| Compound | Space group | Case | Method | Remark | Result | expt. |
|---|---|---|---|---|---|---|
| hexagonal intermetallic SrIr₃Ga₂ | P6/mmm, hexagonal | - | DFT (LDA) | - | computed band gap Eg 0.00 eV | - |
| orthorhombic intermetallic Mg₂Pt₄AlGa₃ | Pmm2, orthorhombic | - | BEEF-vdW | doubtful: it includes the strain energy of another functional's geometry | relative energy E_rel (reference: Fmm2 ordering) 1.654 meV per atom | - |
| tetragonal strontium nickel germanide (SrNiGe₃) | I4mm, tetragonal | - | r²SCAN+rVV10 | - | DOS near EF (about ±0.2 eV) 0.338 states/eV per atom | - |
| VMo2TaS8 | P3m1 | - | r²SCAN+rVV10 | - | enthalpy of formation -1.11 eV atom⁻¹ | - |
| orthorhombic intermetallic GaAlBi₂ | Ama2, orthorhombic | - | DFT-PBEsol | - | ρ 6.701 g cm⁻³; average distance from each atom to its closest neighbor 2.742 Å; lattice parameter a 8.989 Å; lattice parameter b 8.982 Å; c lattice constant 12.64 Å | - |
| tetragonal silver indium antimonide (AgIn₂Sb) | P4/mmm, tetragonal | - | DFT-r2SCAN | - | atomic volume 26.2 Å^3/atom | - |
| tetragonal intermetallic FeNi₆Zn | P4/mmm, tetragonal | - | MACE-MPA-0 (machine-learned potential) | - | bulk modulus K 185 GPa | - |
| trigonal intermetallic NiCo₂Pd | P3m1, trigonal | - | DFT-HSE06 | doubtful: it includes the strain energy of another functional's geometry | enthalpy of formation -0.06 eV atom⁻¹ | - |
| rhombohedral Pb₃SnSeTe₃ | R3m, rhombohedral | - | DFT-HSE06 | - | computed minimum direct energy gap 0.707 eV | - |
| Pb3HgTe4 | P1 | - | SCAN | doubtful | hole effective mass (harmonic mean over directions) 0.178 mₑ | - |
| cubic Zn₆GeO₈ | Fm-3m, cubic | under an applied pressure of 6 GPa | N12 | - | atomic volume 12.8 Å^3/atom | - |
| AlB2-type TaB2 | P6/mmm | - | DFT (LDA) | - | DOS near EF (about ±0.2 eV) 0.310 states/eV per atom; mean Fermi velocity ⟨vF⟩ 9.209 10⁵ m/s | - |
| cubic thallium lead bromide (TlPbBr₃) | Pm-3m, cubic | - | DFT-r2SCAN | - | enthalpy of formation -1.04 eV atom⁻¹ | - |
| rhombohedral intermetallic Mo₃Ru₂Cu₃ | R32, rhombohedral | - | DFT-r2SCAN | - | elastic stiffness coefficient c33 298.6 GPa; elastic stiffness coefficient c44 67.87 GPa; VRH Poisson's ratio 0.344; speed of sound (longitudinal, polycrystalline) 5.649 km s⁻¹; polycrystalline transverse sound velocity 2.752 km s⁻¹; elastic-constant Debye temperature TD 383.4 K | - |
| tetragonal CrN (chromium mononitride) | I4/mmm, tetragonal | -2% [100] uniaxial strain | MACE-MPA-0 (machine-learned potential) | - | strain energy 0.532 meV per atom; stress along the uniaxial loading direction (positive for tension) -1.277 GPa | - |
| monoclinic intermetallic Ag₄Bi | C2/m, monoclinic | - | DFT-r2SCAN | - | atomic volume 19.9 Å^3/atom | - |
| Mn6PdPt3Ni4 | P1 | - | DFT-PBEsol | not the ground state | magnetic moment 1.84 μB/atom | - |
| rhombohedral barium lanthanum ruthenium oxide (Ba₂LaRuO₆) | R-3, rhombohedral | +3% [0001] uniaxial strain | PBEsol+DMFT | - | computed band gap Eg 1.36 eV | - |
| MgMnF6 | Fm-3m | spins up-down-up-down | DFT-r2SCAN | - | computed band gap Eg 3.16 eV | - |
| CS2 | P42/mnm | +2.25% biaxial strain in the (001) plane | DFT (LDA) | - | atomic volume 23.1 Å^3/atom | - |
| monoclinic Sr₂CaO₂I₂ | C2/m, monoclinic | - | DFT-PBEsol | - | ρ 4.560 g cm⁻³; average distance from each atom to its closest neighbor 2.530 Å; lattice parameter a 12.99 Å; lattice parameter b 4.111 Å; c lattice constant 8.172 Å; lattice angle β of the conventional cell 123.2 deg | - |
| HfZr2GeO8 | Cmmm | - | DFT-r2SCAN | - | ρ 6.550 g cm⁻³; average distance from each atom to its closest neighbor 1.984 Å; lattice parameter a 6.691 Å; lattice parameter b 6.736 Å; c lattice constant 6.317 Å; ⟨d⟩ from the Zr site to its 6 NNs 2.094 Å | - |
| orthorhombic intermetallic TaCo₂ | Cmcm, orthorhombic | - | DFT-PBEsol | - | DOS near EF (about ±0.2 eV) 1.033 states/eV per atom | - |
| trigonal BaIrGeO₆ | P312, trigonal | - | rSCAN | doubtful: it includes the strain energy of another functional's geometry | enthalpy of formation -1.73 eV atom⁻¹ | - |
| gamma-cuprous bromide | F-43m, cubic | - | PBEsol+U | - | computed band gap Eg 1.23 eV | band gap 3.07 eV |
| trigonal SrCu₂GeS₄ | P3₂21, trigonal | +1.5% [11-20] uniaxial strain | DFT-HSE06 | - | computed minimum direct energy gap 2.536 eV | - |
| orthorhombic yttrium tantalum iridium antimonide (YTaIr₂Sb₂) | Pmn2₁, orthorhombic | - | DFT-HSE06 | - | enthalpy of formation -1.00 eV atom⁻¹ | - |
| D022 VPt3 | I4/mmm | -0.75% biaxial strain in the (100) plane | DFT-r2SCAN | - | atomic volume 14.7 Å^3/atom | unstrained VPt3 (I4/mmm): volume 14.36 Å³/atom (diffraction) |
| monoclinic Pb₂CdSnSe₂S₂ | Pm, monoclinic | (100) biaxial strain, ε = +0.8% | SOGGA11 | - | atomic volume 25.1 Å^3/atom | - |
| trigonal indium tin oxide (InSnO₃) | P-31m, trigonal | - | DFT-PBEsol | - | bulk modulus K 86 GPa | - |
| trigonal cadmium zinc oxide (CdZn₇O₈) | P3m1, trigonal | (11-20) biaxial strain, ε = +1% | mBJ | - | computed minimum direct energy gap 1.687 eV | - |
| hexagonal Ti₁₂AlSi₅C₆ | P-62m, hexagonal | - | DFT-r2SCAN | - | ρ 4.322 g cm⁻³; average distance from each atom to its closest neighbor 2.258 Å; lattice parameter a 5.281 Å; c lattice constant 12.95 Å; ⟨d⟩ from the Ti site to its 3 NNs 2.116 Å | - |